Simulation summary

## orthorhombic perovskite NbO$_3$Rb, start: r²SCAN
GW (G0W0 from r²SCAN) results
calculated energy gap: 3.89 eV

## CuRb$_2$S$_4$V in Fddd
HSE06 results
calculated energy gap: 1.92 eV

## GaGeMgN$_3$ in P2$_1$
HSE06 results
calculated energy gap: 3.81 eV

## BeP$_2$Si in P-4m2
HSE06 results
calculated energy gap: 1.67 eV

## defect chalcopyrite Ga$_2$HgTe$_4$ in I-4
HSE06 results
calculated energy gap: 1.47 eV

## PbHgF4 in R-3m
HSE06 results
calculated energy gap: 3.35 eV

## K$_2$O$_4$SiZn in I-4
HSE06 results
calculated energy gap: 5.46 eV

## Au$_2$LiP$_2$Y in P-3m1
r2SCAN results
calculated energy gap: 0.00 eV

## NNb in Pm-3m
r2SCAN results
calculated energy gap: 0.00 eV
expt.: NNb (δ, cubic, Fm-3m): band gap = 0 eV (a metal, no gap)

## AlBe$_2$F$_7$ in P6$_3$/m
HSE06 results
calculated energy gap: 10.53 eV

## tetragonal AsCuMn
HSE06 results
calculated energy gap: 0.00 eV

## NaP$_3$Si$_2$ in Cmc2$_1$
r²SCAN+rVV10 results
calculated energy gap: 1.68 eV

## BLaO$_3$ in R3m
HSE06 results
calculated energy gap: 5.72 eV

## Cl$_3$In$_5$Te$_6$ in Pm
HSE06 results
calculated energy gap: 1.41 eV

## alpha-B2O3 in P3121
DD-r²SCANH results
calculated energy gap: 11.06 eV
expt.: band gap = 9.0 eV (α, hexagonal)

## Au$_3$RbTe$_2$ in P-3m1
HSE06 results
calculated energy gap: 2.12 eV

## AsCsNa$_2$ in Fm-3m
evGW0 results
calculated energy gap: 1.92 eV

## AgCNO in Cmcm
HSE06 results
calculated energy gap: 3.20 eV
expt.: optical gap = 4.0 eV (optical)

## F$_{12}$P$_2$Se$_3$Tl$_2$ in P-1
r²SCAN+rVV10 results
calculated energy gap: 1.87 eV

## AsSb in P6$_3$mc
HSE06+D3 results
calculated energy gap: 0.59 eV
expt.: AsSb (R3m): band gap = 0 eV (metallic, no gap)

## Ge$_2$SnTe$_3$ in P3m1
evGW0 results
calculated energy gap: 0.67 eV

## S$_2$Sb$_2$Se in R3m
HSE06 results
calculated energy gap: 0.66 eV
expt.: S2Sb2Se (alloy, Pnma): band gap = 1.42 eV (film, optical transmission)

## CaCdH in Cmcm
r2SCAN results
calculated energy gap: 0.00 eV

## Ga2TeSe2 in Cc
r2SCAN results
calculated energy gap: 1.58 eV

## Sb$_2$TeY in P4/nmm
r²SCAN+rVV10 results
calculated energy gap: 0.00 eV

## CaS$_2$Se$_2$Sr in C2
HSE06+D3 results
calculated energy gap: 1.79 eV

## AcTe$_2$Tl in P6$_3$/mmc
HSE06 results
calculated energy gap: 1.95 eV

## AlBiCl$_4$S in I-4
HSE06 results
calculated energy gap: 3.78 eV

## K3SbS4 in Cmc21
DD-r²SCANH with spin-orbit coupling results
calculated energy gap: 4.47 eV

## Ca$_3$MgSi$_2$ in Pmc2$_1$
HSE06 results
calculated energy gap: 0.38 eV

## FKO$_2$Se in Pc
HSE06 results
calculated energy gap: 3.97 eV

## Cs$_2$F$_2$O$_2$Zr in I4/mmm
HSE06 results
calculated energy gap: 4.48 eV